Simulation summary

| Crystal | Symmetry | Case | measured | Method | Remark | Result |
|---|---|---|---|---|---|---|
| orthorhombic B6NP5 | Pmm2 | -1.5% isotropic strain within the (001) plane | - | LDA | - | calculated bandgap energy 0.9 eV |
| LuCuO2 | R-3m | -2.4% uniaxial strain along [1-100] | - | HSE06 | - | cell length a 3.395 Å; c 17.28 Å; mass per unit volume 7.700 g/cm³; ⟨d_NN⟩ 1.928 Å; shortest Cu nearest-neighbour distance 1.830 Å; longest Cu–neighbour distance in the first coordination sphere 1.830 Å |
| orthorhombic InGaAs2 | Cmmm | - | - | PBEsol | - | density of states N(E) averaged over approximately E_F ± 0.2 eV 0.479 states/eV per atom |
| monoclinic Nb2Sn3Se10 | C2/m | - | - | r2SCAN+rVV10 | - | ΔE_f -0.6 eV/atom |
| tetragonal SrZrSb | I4/mmm | +3.6% biaxial (001) strain at constant perpendicular cell length | - | TM | - | calculated bandgap energy 0.0 eV |
| orthorhombic Zr2AgAuCd4 | Amm2 | - | - | SOGGA | - | ΔE_f -0.2 eV/atom |
| C11b Ti2Pd | - | uniaxially strained by +1.5% along [001], zero transverse strain | - | PET-OMat-S (machine-learned potential) | - | total energy per atom referenced to zero strain 1.752 meV atom⁻¹; uniaxial tensile stress (negative in compression) 2.252 GPa |
| tetragonal Sc4FeCo | P4/mmm | - | - | PBEsol | - | ΔE_f -0.2 eV/atom |
| TiRh2Al5 | P2/m | - | - | r2SCAN | - | density of states N(E) averaged over approximately E_F ± 0.2 eV 0.465 states/eV per atom |
| cubic Na2O | Fd-3m | +1% isotropic strain within the (111) plane | unstrained Na2O (Fm-3m): volume = 14.25 Å³/atom (diffraction) | PBEsol | - | mean atomic volume 41 Å³/atom |
| orthorhombic CH3GeNO | Pnma | 2 GPa | - | rVV10 | - | mean atomic volume 11 Å³/atom |
| tetragonal MnFeGe2 | P4/mmm | -1.5% isotropic strain within the (100) plane | - | N12 | - | mean atomic volume 12 Å³/atom |
| BaSrBi4O12 | C2/m | -0.8% biaxial strain in the (001) plane | - | optPBE-vdW | - | m_e* 0.42 m_0 |
| rhombohedral Hf2InN | R-3m | - | - | PBEsol | - | density of states N(E) averaged over approximately E_F ± 0.2 eV 0.364 states/eV per atom |
| triclinic C12H12Cl4N2Pd | P-1 | - | - | PBEsol | doubtful | direction-averaged hole mass m_h (harmonic mean) 2.564 m_0 |
| orthorhombic Mn4PdNi | Amm2 | - | - | PBEsol+DMFT | - | maximum PM-phase persistent d-shell moment 0.994 μB; highest instantaneous on-site magnetic moment of the d electrons 2.345 μB; quasiparticle mass enhancement factor m*/m_b 1.850 |
| orthorhombic In2O3 | Pbcn | sheared by +3.6% between the [001] and [010] axes | - | r2SCAN | - | total energy per atom referenced to zero strain 3.201 meV atom⁻¹; shear stress τ 2.291 GPa |
| orthorhombic V2TiReS8 | Pmm2 | Pmm2 ordering, 57% unlike pairs | - | PBEsol+DMFT | - | maximum PM-phase persistent d-shell moment 0.652 μB; highest instantaneous on-site magnetic moment of the d electrons 1.830 μB; quasiparticle mass enhancement factor m*/m_b 1.533 |
| cubic FeCo2Ga | Fm-3m | 6 GPa | FeCo2Ga (Fm-3m) at ambient pressure: band gap = 0 eV (metallic, no gap) | v2-sregTM | - | calculated bandgap energy 0.0 eV |
| Mg2Sn5ZnO8 | P4mm | - | - | TM | doubtful: it includes the strain energy of another functional's geometry | ΔE_f -1.6 eV/atom |
| Ba3CaAg4Se2Te2F4 | I4mm | +1.6% biaxial strain in the (001) plane | - | PBEsol | - | total energy per atom referenced to zero strain 1.887 meV atom⁻¹; ⟨σ_∥⟩ (tension positive) 0.832 GPa |
| tetragonal Ag3TlGa2S6 | I-4 | - | - | r2SCAN | - | Debye temperature derived from elastic moduli 216.0 K |
| hexagonal PdCu15 | P-6m2 | - | - | LDA | doubtful: it includes the strain energy of another functional's geometry | ΔE_f 0.0 eV/atom |
| monoclinic Sr4CrFeO6 | C2/m | uniaxially strained by +1.6% along [001], zero transverse strain | - | HSE06 | - | magnetization M 0.0 μB per atom |